DFT results

With HSE06+D3(BJ), we obtain for Nb3VSe2 (space group P4mm) a volume of 16.6 Å³/atom.
Calculations on Ir2Au (space group Fd-3m) with r2SCAN+rVV10 yield a volume of 16.3 Å³/atom.
With DFT (PBEsol), we obtain for Sn2GeSi (space group Pmm2) (-1.5% uniaxial strain parallel to [010]) a volume of 27.5 Å³/atom.
Measurements on Ba2MnTeO6 (Fm-3m) find a volume of 13.84 Å³/atom (100 K, diffraction). With HSEsol, we obtain for Ba2MnTeO6 (space group Fm-3m) (remark: not the ground state) a volume of 13.5 Å³/atom.
As measured, HgSe (F-43m) has a volume of 27.98 Å³/atom (diffraction). Calculations on HgSe (space group Pmmn) with PET-MAD-S 1.6 (machine-learned potential) yield a volume of 31.9 Å³/atom.
With DFT (PBEsol), we obtain for Ge2STe (space group Cm) (+0.5% isotropic strain within the (001) plane) a volume of 22.9 Å³/atom.
Calculations on GeSi2 (space group C2/m) with r2SCAN meta-GGA yield a volume of 20.9 Å³/atom.
Calculations on Cd2Zn2S3Te (space group R3m) with DFT-LDA yield a volume of 23.2 Å³/atom.
With AM05, we obtain for NaN3 (space group C2/m) a volume of 15.3 Å³/atom.
Calculations on Cd4BeTe5 (space group R3m) with MACE-MPA-0 (machine-learned potential) yield a volume of 33.8 Å³/atom.
With MS-PBEl, we obtain for Zn2SiGeSb4 (space group I-4) a volume of 28.2 Å³/atom.
With PET-OMAD-S (machine-learned potential), we obtain for CaMgZn2Bi2N6 (space group P1) a volume of 14.8 Å³/atom.
With SevenNet-0 (machine-learned potential), we obtain for CsInBr3 (space group Imm2) (-1.5% isotropic strain within the (001) plane) a volume of 47.4 Å³/atom.
Calculations on SnPtSe4 (space group P2/m) with PET-OMAD-S (machine-learned potential) yield a volume of 23.6 Å³/atom.
With rVV10, we obtain for Zr2PbGeS6Se2 (space group Cm) (P = 3 GPa) a volume of 22.3 Å³/atom.
With r2SCAN meta-GGA, we obtain for InGaPSb (space group R3m) (+1.2% uniaxial strain along [0001]) a volume of 27.6 Å³/atom.
With r2SCAN-L, we obtain for V2MoAu (space group P4/nmm) a volume of 15.1 Å³/atom.
Calculations on Ag2ZnSnTe4 (space group I-4) (+0.75% isotropic strain within the (001) plane) with PET-OMat-S (machine-learned potential) yield a volume of 33.3 Å³/atom.
Calculations on PbCrF6 (space group R-3) with DFT (PBEsol) (remark: doubtful) yield a volume of 15.3 Å³/atom.
Calculations on Hg4SSeTe2 (space group I-42m) (+2.4% uniaxial strain along [110]) with BEEF-vdW yield a volume of 34.2 Å³/atom.
With r2SCAN+rVV10, we obtain for ZrPd2O6 (space group P-31m) a volume of 11.2 Å³/atom.
Calculations on CdMgS2 (space group P4/mmm) with PBEsol+SOC yield a volume of 18.8 Å³/atom.
In the lab, Mo2N (I41/amd) shows a volume of 11.76 Å³/atom (diffraction). Calculations on Mo2N (space group R-3m) with DFT-LDA yield a volume of 11.6 Å³/atom.
With r2SCAN meta-GGA, we obtain for Ta2NbV3Mn6 (space group Cmmm) (+1% isotropic strain within the (010) plane) a volume of 13.1 Å³/atom.